DFT results

Ag<sub>3</sub>LaSb<sub>2</sub> in P-3m1, (10-10)-oriented surface, 12.0 Å film | r2SCAN | calculated E<sub>g</sub> 0.00 eV
NiPY<sub>2</sub> in Amm2, (110)-oriented surface, 8.3 Å film | WC | calculated E<sub>g</sub> 0.00 eV
CoMoNi<sub>2</sub>, film, in (001) orientation,, about 8 Å thick ({0001} on the underlying hexagonal axes) | HSE06 | calculated E<sub>g</sub> 0.00 eV
F<sub>2</sub>TlV in R-3m, (11-20)-oriented surface, 9.8 Å film | HSEsol | calculated E<sub>g</sub> 0.00 eV
Ca<sub>4</sub>HfO<sub>8</sub>Pt in P2/m | GW (G0W0 from r²SCAN) | calculated E<sub>g</sub> 3.24 eV
AuGeTe<sub>4</sub>, film, in (100) orientation,, about 10 Å thick (on the ordered crystal's own axes), with Se for the outermost Te | HSEsol+SOC | calculated E<sub>g</sub> 0.00 eV
RhNi4 in I4/mmm | HSE06 | calculated E<sub>g</sub> 0.00 eV
InPd<sub>2</sub>Ti in P6<sub>3</sub>/mmc, (11-20)-oriented surface, 8.7 Å film | PBEsol | calculated E<sub>g</sub> 0.00 eV
Ag4Cu3 in I4mm, (100) surface, 5.6 Å film | LDA | calculated E<sub>g</sub> 0.00 eV
GePtRh in F-43m, (110)-oriented surface, 6.1 Å film | r²SCAN+SOC | calculated E<sub>g</sub> 0.00 eV
Ag<sub>2</sub>AuIn in I-4m2, (100)-oriented surface, 4.2 Å film | HSE06 | calculated E<sub>g</sub> 0.00 eV
WOF3 in Cmcm, sheet, 2 layers | HSEsol | calculated E<sub>g</sub> 0.00 eV
Y2InN in Cmcm, (001) surface, 12.0 Å film | HISS | calculated E<sub>g</sub> 0.00 eV
B20 iron germanide in P2<sub>1</sub>3 | PBEsol+DMFT | calculated E<sub>g</sub> 0.00 eV [expt.: band gap 0 eV (a metal, no gap)]
S<sub>2</sub>TeZn<sub>3</sub> in P3m1, (11-20)-oriented surface, 7.9 Å film | HISS | calculated E<sub>g</sub> 3.17 eV
F<sub>6</sub>Li<sub>2</sub>Nb in P-31m, (11-20)-oriented surface, 9.9 Å film | LDA | calculated E<sub>g</sub> 0.00 eV
CoIr<sub>8</sub>Rh<sub>2</sub> in C2/m, (001)-oriented surface, 11.6 Å film | HSE06 | calculated E<sub>g</sub> 0.00 eV
zinc metatitanate in Cmc2<sub>1</sub>, (010)-oriented surface, 20.5 Å film | HISS | calculated E<sub>g</sub> 4.78 eV [expt.: bulk ZnTiO3 (R-3): band gap 3.06 eV]
AlBaMg in P4/nmm | PBEsol | calculated E<sub>g</sub> 0.00 eV
MnCo4Ge6 in I-42m, (001) surface, 4.3 Å film | HISS | calculated E<sub>g</sub> 0.00 eV
AsSSi in P-1 | r²SCAN+D3(BJ) | calculated E<sub>g</sub> 1.49 eV
Cd<sub>2</sub>OSe in Cmc2<sub>1</sub>, (110)-oriented surface, 3.6 Å film | HSE06 | calculated E<sub>g</sub> 2.93 eV
C<sub>2</sub>Nb<sub>4</sub>SSn in P-6m2, (11-20)-oriented surface, 6.5 Å film | PBEsol | calculated E<sub>g</sub> 0.00 eV
CsEuS<sub>2</sub> in R-3m | PBEsol+SOC | calculated E<sub>g</sub> 0.00 eV